## TiReS3Se (P3m1, No. 156)
r²SCAN+rVV10 results
volume: 19 Å³ per atom

## MoCo (P4/mmm)
HSE06 results
theoretical band gap: 0.0 eV

## Sr2BeSb2 (Cmc2_1, No. 36)
r2SCAN results
energy of formation: -0.9 eV per atom

## NbPtAl2 (P4/mmm), -1.5% uniaxial strain along [001]
HISS results
volume: 15 Å³ per atom

## Cd2HgZnSTe3 (Amm2)
r²SCANh+SOC results
theoretical band gap: 0.5 eV

## Sn5C4Ge (I-4m2)
HSE06 results
density of states within about 0.2 eV of the Fermi level: 0.061 states/eV per atom

## Re2SSeTe2 (P3m1)
HSE06+D3(BJ) results
theoretical band gap: 0.0 eV

## Ag2PbO2 (C2/c, No. 15), under biaxial strain of +1.2% in the (010) plane
LDA results
theoretical smallest direct gap: 1.540 eV

## Pb4Bi2O (I4/mmm)
vdW-DF-cx results
energy of formation: -0.3 eV per atom

## Ir3Ni (R-3m, No. 166)
WC results
theoretical band gap: 0.0 eV

## CsNaZrF6 (P312, No. 149)
PBEsol results
hole mass (harmonic mean over directions): 2.675 m_e
shear modulus (Hill average): 7.95 GPa
Young's modulus (Hill average): 20.96 GPa
Poisson's ratio (Hill average): 0.318
longitudinal speed of sound in a polycrystal: 3.049 km/s

## V2CGe (P63/mmc), +2.25% shear strain between [1-100] and [11-20]
r2SCAN results
electron-phonon coupling constant λ: 0.466
electrons' mean free path at 300 K: 4.663 nm

## Si (Ia-3, No. 206), under biaxial strain of +0.5% in the (111) plane
HSE06 results
volume: 18 Å³ per atom
lab value: unstrained Si (Ia-3): volume 18.26 Å³/atom (diffraction)

## CaMgC4 (Cmmm)
HSE06 results
theoretical band gap: 3.3 eV

## WRu3Al2 (P4/mmm, No. 123), under biaxial strain of +1% in the (100) plane
HISS results
lowest optical phonon at the zone centre (negative if imaginary): 112.2 cm⁻¹

## B5N4P (I-4, No. 82), uniaxial strain ε = +2.4% along [001]
r2SCAN results
mean transverse strain: -0.415 %

## V3PtN (Pm-3m, No. 221)
vdW-DF3-opt2 results
lowest optical phonon at the zone centre (negative if imaginary): 149.7 cm⁻¹

## ScGaAl2N4 (Cmmm)
PET-OMat-S (machine-learned potential) results
energy of formation: -1.0 eV per atom

## NbMo2 (Fd-3m, No. 227)
PBEsol results
lowest optical phonon at the zone centre (negative if imaginary): 137.9 cm⁻¹

## Ta2Nb2Mo3Pt (Pmmm, No. 47)
PBEsol results
volume: 16 Å³ per atom

## AgCuZn2 (Pmm2, No. 25)
PET-OMAD-S (machine-learned potential) results
lowest optical phonon at the zone centre (negative if imaginary): 96.16 cm⁻¹

## MgRuGa (Pmmm, No. 47), under biaxial strain of +2.4% in the (100) plane
vdW-DF-C09 results
volume: 19 Å³ per atom

## Zr2CuZn (P4/mmm), on the lattice of Zr2AuZn
HSE06 results
remark: without LO-TO splitting
top optical phonon: 154 cm⁻¹

## Cu3Ge (Pm-3m, No. 221)
r2SCAN results
density of states within about 0.4 eV of the Fermi level: 0.295 states/eV per atom

## ordered Mg0.6Zn0.4O (R-3m, No. 166), under biaxial strain of -0.8% in the (0001) plane
PBEsol results
remark: without LO-TO splitting
top optical phonon: 656 cm⁻¹

## Ca2SnSe3 (P-3m1)
r2SCAN results
lattice constant a: 4.225 Å
lattice constant c: 10.44 Å
density: 4.482 g/cm³
mean distance to the nearest neighbour: 2.986 Å

## Co8AgPd (C2/m)
PBEsol+DMFT results
largest lasting moment of a d shell in the paramagnet: 1.074 μB
largest instantaneous moment of a d shell: 1.695 μB
mass enhancement of the quasiparticles: 2.713

## CrB-type YGe (Cmcm, No. 63)
AM05 results
remark: without LO-TO splitting
top optical phonon: 213 cm⁻¹

## CaCdC2N4 (R-3m), 1 + 1 superlattice
LDA results
theoretical band gap: 2.7 eV

## Co3AgC (Pm-3m, No. 221)
HSEsol results
remark: doubtful
volume: 11 Å³ per atom

## NaLaSe2 (R-3m)
PBEsol results
mean electron mass: 0.56 electron masses

## ordered Zr0.5Ti0.5O2 (Pmc2_1, No. 26)
r2SCAN results
lowest optical phonon at the zone centre (negative if imaginary): 32.15 cm⁻¹
mean lattice thermal conductivity at 300 K: 3.199 W/(m K)
mean lattice thermal conductivity at 300 K with a single isotope of each element: 3.204 W/(m K)